Simulation summary

## Nb4P4Se3S (C2)
PBEsol results
volume: 17 Å³ per atom

## ScBa2SbO6 (P4/mmm, no. 123), neutral Vac(O) (next to 2 Sb), 40-atom cell
vdW-DF-cx results
calculated largest eigenvalue gap in the neighborhood of the Fermi level: 0.941 eV
calculated E_gap (HOMO-LUMO): 0.941 eV
experimental value: undoped ScBa2SbO6 (Fm-3m): band gap = 4.2 eV (powder, diffuse reflectance)

## monoclinic ZrO2 (P21/c), (001) surface, 8.0 Å film
LDA results
ionization potential (IP): 7.5 eV

## InScN2 (P3m1, no. 156), neutral Vac(N) (site 4 of 6), 36-atom cell, from the pure elements
r2SCAN results
formation energy E_f: 4.7 eV

## YSc3InN5 (I4mm), Ge substituting for N (next to 2 Sc and 4 Y), 1 in 25
PBEsol results
cell parameter a: 3.292 Å
length of lattice vector c: 23.07 Å
mean distance between the dopant and its 6 nearest neighbours: 2.523 Å
relative change in mean atomic volume: 2.918 %

## NiCo2Si6 (Immm, no. 71)
PBE results
ΔH_f: -0.5 eV atom⁻¹

## BiSb3Te6 (Cm, no. 8), neutral Vac(Te) (site 6 of 6), 30-atom cell, from the pure elements
revPBE+D3 results
remark: doubtful: it includes the strain energy of another functional's geometry
formation energy E_f: 1.9 eV

## Pb4S3Se(10-10) surface (R-3m, no. 166), 3.6 Å film
PBEsol results
mean nearest-neighbour distance: 2.659 Å
separation of the film's two opposite outermost atomic planes: 3.355 Å
shortest interatomic distance: 2.528 Å

## InKTe2(101) surface (I4/mcm, no. 140), 5.5 Å film
PBE results
electron affinity χ: 2.3 eV

## HgPb2Sn (Cm)
r2SCAN results
density of states at the Fermi level: 0.483 states/eV per atom
average Fermi velocity: 10.68 10⁵ m/s

## LiBaBi (P-6m2), (11-20) surface, 4.9 Å film
PBEsol results
remark: doubtful
work function Φ: 2.0 eV

## SnSiGe2 (R3m, no. 160), neutral Vac(Ge) (next to 1 Si and 3 Sn), 28-atom cell, from the pure elements
PBE results
remark: doubtful: it includes the strain energy of another functional's geometry
formation energy E_f: 0.7 eV

## SiGe (Imm2, no. 44)
PET-OMat-S (machine-learned potential) results
ΔH_f: 0.0 eV atom⁻¹

## Ge (Ia-3), (110) surface, 4.9 Å film, hydrogen-capped
BLYP results
electron affinity χ: 3.3 eV

## CuSe2(100) surface (Pnnm, no. 58), 5.0 Å film
PBEsol results
surface energy per unit area: 0.5 J m⁻²

## TiWGe2Si2 (F222)
PBEsol results
elastic-constant Debye temperature T_D: 479.7 K